{"formula": "rhombohedral ordered CdSe0.5Te0.5", "sg": "R3m, rhombohedral", "case": "(11-20) face, 6.8 Å film", "xc": "PBE", "electron affinity (EA) [eV]": 4.0}
{"formula": "Al2B2N3P", "sg": "Cm", "case": "(010) surface, 6.7 Å film", "xc": "r²SCAN", "electron affinity (EA) [eV]": 3.1}
{"formula": "TiPI", "sg": "P3m1", "case": "sheet, 1 layer", "xc": "HSE06", "remark": "doubtful", "electron affinity (EA) [eV]": 3.6}
{"formula": "GaAlO3", "sg": "R3c", "case": "(11-20) surface, 4.9 Å film", "xc": "PBE+D3", "electron affinity (EA) [eV]": 4.7}
{"formula": "rhombohedral ordered Mg0.5Zn0.5S0.5Se0.5", "sg": "R3m, rhombohedral", "case": "(11-20) face, 4.0 Å film", "xc": "r²SCAN", "electron affinity (EA) [eV]": 3.0}
{"formula": "SnSiO4", "sg": "Pmn21", "case": "(100) surface, 5.9 Å film", "xc": "PBEsol", "electron affinity (EA) [eV]": 6.1}
{"formula": "GeSb2Te4", "sg": "R3m", "case": "sheet, 1 layer", "xc": "rev-vdW-DF2", "remark": "doubtful", "electron affinity (EA) [eV]": 4.9}
{"formula": "rhombohedral ordered SnSe0.2Te0.8", "sg": "R-3m, rhombohedral", "case": "(11-20) face, 4.4 Å film", "xc": "PBEsol", "electron affinity (EA) [eV]": 3.8}
{"formula": "monoclinic ordered Ga0.25Al0.75As", "sg": "Cm, monoclinic", "case": "(010) face, 9.9 Å film", "xc": "LDA", "electron affinity (EA) [eV]": 4.2}
{"formula": "MnP2S6Sn", "case": "ultrathin sheet", "xc": "PBE", "electron affinity (EA) [eV]": 4.3}
{"formula": "rhombohedral GeSe", "case": "ultrathin sheet, 2 layers", "xc": "rSCAN", "remark": "doubtful", "electron affinity (EA) [eV]": 3.5, "experiment": "GeSe (Pnma): electron affinity = 4.27 eV (ionisation energy less the band gap)"}
{"formula": "beta-GaS", "case": "ultrathin sheet, 2 layers", "xc": "PBE+D3(BJ)", "electron affinity (EA) [eV]": 3.9}
{"formula": "CdH2O2", "case": "ultrathin sheet", "xc": "HSE06", "electron affinity (EA) [eV]": 1.6}
{"formula": "orthorhombic ordered Cd0.5Hg0.5Te", "sg": "Pmc21, orthorhombic", "case": "(110) face, 8.0 Å film", "xc": "r²SCAN", "electron affinity (EA) [eV]": 4.0}
{"formula": "monoclinic ordered AlP0.25As0.75", "sg": "Cm, monoclinic", "case": "(010) face, 8.0 Å film", "xc": "PBE", "electron affinity (EA) [eV]": 4.2}
{"formula": "Sb2BiBrI2", "sg": "P21", "case": "(100) surface, 8.7 Å film", "xc": "PBE", "electron affinity (EA) [eV]": 4.2}
{"formula": "anatase-type O2Zr", "case": "(110) face, 5.7 Å film", "xc": "PBEsol", "electron affinity (EA) [eV]": 2.8, "experiment": "O2Zr (phase not stated): electron affinity = 2.5 eV"}
{"formula": "γ-InSe", "sg": "R3m", "case": "sheet, 2 layers", "xc": "rev-vdW-DF2", "electron affinity (EA) [eV]": 4.9, "experiment": "InSe (layered, R3m): electron affinity = 4.45 eV (few layers)"}
{"formula": "rutile O2Ti", "sg": "P42/mnm, tetragonal", "case": "(100) face, 11.5 Å film", "xc": "PBE", "electron affinity (EA) [eV]": 5.7, "experiment": "O2Ti (rutile, P42/mnm): electron affinity = 4 eV (single crystal, derived from Au barrier height, assuming effective mass 9 m0, Au Schottky barrier)"}
{"formula": "monoclinic TlAlBr4 (thallium aluminum bromide)", "sg": "C2/m, monoclinic", "case": "ultrathin sheet, 2 layers", "xc": "vdW-DF-cx", "electron affinity (EA) [eV]": 3.8}
{"formula": "ordered MoTe0.25Se0.25S1.5", "case": "ultrathin sheet", "xc": "HSE03", "remark": "doubtful", "electron affinity (EA) [eV]": 3.8}
{"formula": "cubic Ba2YTaO6 (barium yttrium tantalum oxide)", "sg": "Fm-3m, cubic", "case": "(110) face, 6.0 Å film", "xc": "r²SCAN", "electron affinity (EA) [eV]": 2.5}
{"formula": "orthorhombic ClGaTe", "sg": "Pnnm, orthorhombic", "case": "ultrathin sheet, 1 layer", "xc": "LDA", "electron affinity (EA) [eV]": 4.3}
{"formula": "3R-MoSe2", "sg": "R3m, rhombohedral", "case": "ultrathin sheet, 2 layers", "xc": "vdW-DF-C09", "remark": "doubtful", "electron affinity (EA) [eV]": 4.2}